Calculated properties

When K3RbAg2Sb2 [Pm] is calculated with r2SCAN, the cell volume per atom is 35.2 Å³/atom.

When Rb2GaH5 [I4mm] is calculated with r2SCAN, the cell volume per atom is 18.2 Å³/atom.

When Ta2TiCN2 [Ama2, orthorhombic] is calculated with r²SCAN+rVV10, the cell volume per atom is 11.2 Å³/atom.

We ran PBEsol on thallium bismuth telluride [R3m, rhombohedral] and found that its cell volume per atom is 34.3 Å³/atom.

When RuIr3 [Cmmm, orthorhombic] is calculated with PET-MAD-S 1.6 (machine-learned potential), the cell volume per atom is 14.1 Å³/atom.

We ran OFR2 on Ga2InSb2 [P-3m1] and found that its cell volume per atom is 26.5 Å³/atom.

When Nb4CN3 [P2/m, monoclinic] is calculated with HSE06, the cell volume per atom is 10.6 Å³/atom.

We ran r2SCAN on ScInN [R-3m] and found that its cell volume per atom is 19.6 Å³/atom.

When Ga2AlAs3 [I-4m2] (at 1 GPa) is calculated with PBEsol, the cell volume per atom is 22.5 Å³/atom.

We ran HSE12+SOC on ZnHgPb2O6 [R3, rhombohedral] and found that its cell volume per atom is 12.9 Å³/atom.

When Rb2Ga2Br5Cl [P1, triclinic] is calculated with PET-OMat-S (machine-learned potential), the cell volume per atom is 39.6 Å³/atom.

We ran HISS on TiVGaAl [Pmmm, orthorhombic] and found that its cell volume per atom is 14.7 Å³/atom.

When TiPdNiSi [F-43m] is calculated with r2SCAN, the cell volume per atom is 13.3 Å³/atom.

We ran BEEF-vdW on scandium niobate [I41/a, tetragonal] and found that its cell volume per atom is 11.4 Å³/atom.

When aluminum tantalate [C2/c, monoclinic] is calculated with PBEsol, the cell volume per atom is 9.4 Å³/atom. In the lab, AlTaO4 (C2/m) shows a volume of 11.73 Å³/atom (diffraction).

When Cs2AuAs [Cmcm, orthorhombic] (at 4 GPa) is calculated with r2SCAN, the cell volume per atom is 31.6 Å³/atom.

When Pt4Al3GaGe4 [P-43m, cubic] is calculated with r2SCAN, the cell volume per atom is 17.5 Å³/atom.

We ran PET-OMat-S (machine-learned potential) on tetragonal SrHfO3 [I4/mcm] (+1.5% biaxial strain in the (100) plane) and found that its cell volume per atom is 14.2 Å³/atom.

When Ga3P2As [P3m1] (-1.5% biaxial strain in the (0001) plane) is calculated with PBEsol+D3(BJ), the cell volume per atom is 20.4 Å³/atom.

When MgIn2Ru3Ir3Sn3 [Imm2, orthorhombic] is calculated with r²SCAN+SOC, the cell volume per atom is 16.2 Å³/atom.

We ran r2SCAN on LaHgSi [P63/mmc, hexagonal] and found that its cell volume per atom is 24.9 Å³/atom.

When HgZn3SeTe3 [Pmm2, orthorhombic] is calculated with LDA, the cell volume per atom is 27.3 Å³/atom.

We ran HSE12s on SrNiSi3 [Fmm2, orthorhombic] and found that its cell volume per atom is 16.8 Å³/atom.

When ZrS3 [P21/m] (+2% uniaxial strain along [100]) is calculated with r²SCAN+D3(BJ), the cell volume per atom is 21.1 Å³/atom.